Calculations on BrIS2V (P-1) with MACE-MPA-0+D3(BJ) (machine-learned potential) (remark: doubtful: it relaxed to a cell whose proportions differ from the given one's by over 8%) yield a volume of 23.9 Å³ per atom.
Calculations on Be2Zn2SeS3 (C2) with DFT-r2SCAN yield a volume of 17.5 Å³ per atom.
With DFT-PBEsol, we obtain for La2NiP2 (I4/mmm) a volume of 23.7 Å³ per atom.
With WC, we obtain for aluminum antimonide a volume of 29.1 Å³ per atom. In the lab, it shows a volume of 28.86 Å³/atom (diffraction).
With DFT (LDA), we obtain for TaTi2AlB (P4/mmm) a volume of 15.0 Å³ per atom.
Calculations on HfN3Nb2 (P-6m2) with BEEF-vdW yield a volume of 11.1 Å³ per atom.
Calculations on MnNi7 (Fm-3m) (-1.5% biaxial strain in the (001) plane) with MACE-MPA-0 (machine-learned potential) yield a volume of 11.0 Å³ per atom.
With DFT-PBEsol, we obtain for AsCeORu (P4/nmm) a volume of 16.3 Å³ per atom.
Calculations on As2BiSb (R3m) (-0.5% [1-100] uniaxial strain) with HSE06+D3(BJ) yield a volume of 25.9 Å³ per atom.
With DFT (LDA), we obtain for C3InLuN6 (R3c) a volume of 14.2 Å³ per atom.
With r²SCAN+rVV10, we obtain for TaMoSe2Te2 (P3m1) (+0.8% biaxial strain in the (0001) plane) a volume of 24.3 Å³ per atom.
With SOGGA, we obtain for Sc6Pt4AlGa (C2/m) a volume of 18.3 Å³ per atom.
With DFT-r2SCAN, we obtain for IrMoNbTi (F-43m) a volume of 15.6 Å³ per atom.
With DFT-HSE06, we obtain for MnZn12 (Im-3) (remark: doubtful) a volume of 15.9 Å³ per atom.
Calculations on AlInSc2 (Cmcm) with PET-OMAD-S (machine-learned potential) (remark: doubtful: it relaxed to a cell whose proportions differ from the given one's by over 8%) yield a volume of 20.2 Å³ per atom.
With r²SCAN+SOC, we obtain for B8BaCaNb2 (Immm) a volume of 11.3 Å³ per atom.
Calculations on PbGe8Si3 (P3m1) (at 2 GPa) with MS2 yield a volume of 22.7 Å³ per atom.
Calculations on ZrPd2Si2 (I4/mmm) with DFT-PBEsol yield a volume of 15.6 Å³ per atom.
Calculations on CoPt2NiSi2 (R3m) (+0.75% biaxial strain in the (0001) plane) with r²SCAN+rVV10 yield a volume of 13.6 Å³ per atom.
With DFT-PBEsol, we obtain for GeSnO3 (R-3c) a volume of 12.4 Å³ per atom.
With DFT-PBEsol, we obtain for SSe4Zn5 (I-4) a volume of 21.7 Å³ per atom.
With SCAN, we obtain for zincblende cobalt mononitride a volume of 9.4 Å³ per atom.
Calculations on CrMn2Pt (P4/mmm) with DFT (LDA) (remark: doubtful) yield a volume of 11.8 Å³ per atom.
With TM, we obtain for ZrNbMoCu (F-43m) a volume of 16.7 Å³ per atom.